{"compound": "Ti3NbCo8 intermetallic", "space_group": "P-4m2", "method": "DFT (PBEsol)", "average volume per atom [Å^3/atom]": 12}
{"compound": "Ga3In3As2PSb3", "space_group": "Pm", "method": "DFT (PBEsol)", "average volume per atom [Å^3/atom]": 28}
{"compound": "Ta3Hf3Ti2Si8 (tantalum hafnium titanium silicide)", "space_group": "Pmm2", "method": "PET-OMat-S (machine-learned potential)", "average volume per atom [Å^3/atom]": 16}
{"compound": "ordered SnSe0.75S1.25", "space_group": "Cm", "method": "PBE+D3(BJ)", "average volume per atom [Å^3/atom]": 24}
{"compound": "CsRbNi2Cl6 (cesium rubidium nickel chloride)", "space_group": "P-6m2", "method": "r2SCAN meta-GGA", "average volume per atom [Å^3/atom]": 26}
{"compound": "Ta3Sb (tantalum antimonide)", "space_group": "Pm-3n", "method": "r2SCAN meta-GGA", "average volume per atom [Å^3/atom]": 18, "expt.": "volume = 18.24 Å³/atom (diffraction)"}
{"compound": "Pb3HfZrTiO9", "space_group": "P3m1", "method": "DFT (PBEsol)", "average volume per atom [Å^3/atom]": 14}
{"compound": "rock-salt magnesium monosulfide", "method": "DFT (PBE)", "average volume per atom [Å^3/atom]": 18, "expt.": "volume = 17.61 Å³/atom (diffraction)"}